Computed values

SrCaMgPBi [Cmc21] by DFT (PBEsol) → bulk modulus 38 GPa
MnP-type palladium monosilicide, ε_biax = -2% in the (001) plane by r2SCAN+SOC → volume 14.5 Å³/atom; vs expt.: unstrained PdSi (Pnma): volume 14.65 Å³/atom (diffraction)
LaCaSi4 [P6/mmm, hexagonal] by DFT (PBEsol) → volume 20.3 Å³/atom
Ba2Au2Sn [Immm, orthorhombic], (100) plane strained biaxially by +3%, remaining dimensions unchanged by r2SCAN meta-GGA → calculated band gap 0.00 eV
Mg2Ge4S3Se3 [Cm, monoclinic] by MACE-MPA-0 (machine-learned potential) → lowest optical phonon at the zone centre (negative if imaginary) -28.30 cm⁻¹
cobalt monosilicide (CoSi) [P21/c, monoclinic] by vdW-DF-cx → density of states within about 0.2 eV of the Fermi level 0.171 states/eV per atom
Mg7Ga [P-6m2, hexagonal] by HSE06 hybrid DFT → calculated band gap 0.00 eV
rocksalt hafnium monocarbide, uniaxial strain ε = +0.5% along [110] by revTPSS → density of states within about 0.2 eV of the Fermi level 0.142 states/eV per atom, energy relative to the unstrained cell 0.407 meV/atom, uniaxial stress, positive in tension 2.189 GPa
SnGeSeTe [R3m], at 0.5 GPa by r2SCAN meta-GGA → volume 27.8 Å³/atom
beta-zirconium monosilicide [Cmcm, orthorhombic] by WC → energy of formation -1.03 eV/atom; vs expt.: ZrSi (phase not stated): formation enthalpy -155 kJ/mol (298 K)
NiAs-type scandium monotelluride, ε_biax = -2% in the (11-20) plane by HSE06 hybrid DFT → volume 24.8 Å³/atom
ScAgIn2 [Fm-3m] by HSE06 hybrid DFT (remark: without LO-TO splitting) → top optical phonon 188 cm-1
InGa4PAs4 [R3m, rhombohedral], ε_biax = +0.75% in the (0001) plane by HSE06 hybrid DFT → lattice constant a 4.075 Å, lattice constant c 49.57 Å, density 5.063 g/cm³, mean distance to the nearest neighbour 2.454 Å, shortest distance from P to its first shell of neighbours 2.372 Å, longest distance from P to its first shell of neighbours 2.459 Å
InAl4N2As3 [R3m, rhombohedral], using the InGa4N2As3 cell parameters by revTPSS → density of states within about 0.2 eV of the Fermi level 0.075 states/eV per atom
CuIn3P2Se2 [P-4m2, tetragonal] by DFT (PBEsol) → energy of formation -0.30 eV/atom
CuGaI4 [I-4, tetragonal] by DFT (PBEsol) → energy of formation -0.58 eV/atom